crystal	space group	system	theory	volume [Å³/atom]	expt.
Ba4P2O	Cmce	+1% biaxial strain in the (001) plane	PET-MAD-S 1.6 (machine-learned potential)	32	-
trigonal MoSiGe	P3212	-	rev-vdW-DF2	15	-
orthorhombic Ba2Bi3	Immm	+2% biaxial strain in the (001) plane	MACE-MPA-0 (machine-learned potential)	41	unstrained Ba2Bi3 (Immm): volume = 38.43 Å³/atom (293 K, diffraction)
orthorhombic CsAlSe2	Ama2	-	PET-OMAD-S (machine-learned potential)	37	-
ScLaInSn	F-43m	-	GGA-PBEsol	26	-
orthorhombic La2NiZn	Amm2	-1.5% biaxial strain in the (001) plane	MS0	25	-
Be2SnZn2S5	Imm2	-	HSE	19	-
orthorhombic MoNi3	Pmmn	-	HSE	11	volume = 11.90 Å³/atom (diffraction)